Computed values

Within optB86b-vdW, Heusler Ni2NbSn is found to have a longitudinal sound velocity of 4.99 km s⁻¹, a transverse sound velocity of 2.02 km s⁻¹ and a θ_D of 267 K. In the lab, it shows a Debye temperature of 208 K (calorimetric, low-temperature specific heat).
Cu12Sb4S13 (space group I-43m) was studied in r²SCAN, where its a equals 10.306 Å. In experiments on it, a = 10.391 Å (tetrahedrite).
Within AM05, Ag5SbS4 (space group Cmc21) is found to have an a of 7.661 Å, a unit-cell parameter b of 12.184 Å and a unit-cell parameter c of 8.766 Å. As measured, Ag5SbS4 (Cmc21) has a = 7.833, b = 12.458, c = 8.527 Å (single crystal, 293 K, single-crystal X-ray diffraction, on the paper's own axes).
Within RPBE, tetragonal EuVO4 (space group I4_1/amd, no. 141) is found to have a Eu spin magnetic moment m_s of 6.07 μ_B.
Within LAK, hexagonal YMnO3 (space group P6_3cm, no. 185) is found to have a Mn spin magnetic moment m_s of 3.25 μ_B. As measured, it has an ordered moment of 3.3 μB (hexagonal, for Mn, 10 K, neutron powder diffraction).
Ir3Ge7-type Mo3Sb7 was studied in GGA-PBE, where its E_form equals 0.00 eV/atom.
Within r²SCAN+D4, orthorhombic TlHgCl3 (space group Pnma, no. 62) is found to have an a of 9.106 Å, a unit-cell parameter b of 4.322 Å and a unit-cell parameter c of 14.246 Å. In experiments on it, a = 9.16, b = 4.355, c = 14.04 Å (powder X-ray diffraction, on the paper's own axes).
Tm2CdS4 (space group Fd-3m) was studied in HSE (remark: 4f levels left out), where its calculated band-gap energy equals 2.14 eV. In experiments on it, the band gap is 2.4 eV (spinel).
Within RPBE, tetragonal Pt2Si (space group I4/mmm, no. 139) is found to have an a of 3.991 Å and a unit-cell parameter c of 6.046 Å. When it is measured, a = 3.948, c = 5.963 Å (diffraction).
gillespite I (BaFeSi4O10) was studied in PBE+D3 (remark: D3 may have made this false), where its bulk modulus K equals 84 GPa. Measurements on it find a bulk modulus of 62 GPa (gillespite I (tetragonal), single crystal, isothermal, static compression).
Within r²SCAN+rVV10, hexagonal Hg3AsS4Cl (space group P6_3mc, no. 186) is found to have a cohesive energy E_coh of 2.44 eV/atom.
MgCu2-type ZrZn2 was studied in optB86b-vdW, where its net magnetization equals 0.28 μB per atom. As measured, it has a saturation moment per atom of 0.05667 μB (quoted from earlier work).
tetragonal Heusler Rh2FeSn was studied in r²SCAN, where its a equals 4.133 Å and its unit-cell parameter c equals 7.002 Å. When it is measured, a = 4.15, c = 6.912 Å (tetragonally distorted Heusler, 293 K).
Within PBEsol, harmonic, on the crystal relaxed again in that, hexagonal BaMnO3 (space group P6_3mc, no. 186) (remark: without LO-TO splitting) is found to have an ω_max(Γ) of 666 1/cm. In experiments on BaMnO3 (P63mc), the highest zone-centre phonon is 663 cm⁻¹ (polycrystal, 300 K, infrared reflectivity).
Within revPBE, rutile TiO2 is found to have a calculated band-gap energy of 1.87 eV. As measured, it has a band gap of 3.05 eV (rutile).
Within vdW-DF3-opt2, cubic BaF2 is found to have a bulk modulus K of 60 GPa. Experimentally, BaF2 (Fm-3m) has a bulk modulus of 58.1 GPa (adiabatic).
Within revPBE+D3, Mn7SiO12 (space group I41/acd) (remark: D3 may have made this false) is found to have an E_form of -1.90 eV/atom. Measurements on Mn7SiO12 (I41/acd) find a formation enthalpy of -2.2076 eV/atom (braunite, 298.15 K).
La10OSe14 (space group I41/acd) (on the r2SCAN+rVV10 structure) was studied in G₀W₀@r²SCAN, plus r²SCAN's shift by spin-orbit coupling, where its calculated band-gap energy equals 2.71 eV.
Within G₀W₀@r²SCAN, orthorhombic ZrGeTe4 (space group Cmc2_1, no. 36) (structure from r2SCAN with the rVV10 vdW correction) is found to have a calculated band-gap energy of 0.78 eV. In experiments on ZrGeTe4 (Cmc21), the optical gap is 0.5 eV (roughly, an indirect gap, at room temperature, from a Tauc plot, on bulk flakes).
haydeeite (Cu3Mg(OH)6Cl2) was studied in B3LYP, where its calculated smallest direct gap equals 3.72 eV.
rock-salt TiN (space group Fm-3m) was studied in GGA-PBE, where its C33 equals 583 GPa, its C44 equals 164 GPa and its C66 equals 164 GPa. Experimentally, it has a C44 of 163 GPa (cubic).
double perovskite Ca2InNbO6 was studied in PBE0, where its total (electronic + ionic) dielectric constant equals 28.5. In experiments on Ca(In0.5Nb0.5)O3 (alloy, perovskite), the static permittivity is 30 (ceramic, microwave frequency).
monoclinic Pb7Bi4Se13 (space group C2/m, no. 12) was studied in BEEF-vdW, where its E_form equals -0.50 eV/atom.
K3Cu3Th2S7 (space group Cmcm) was studied in GGA-PBE, where its a equals 4.074 Å, its unit-cell parameter b equals 14.430 Å and its unit-cell parameter c equals 24.729 Å.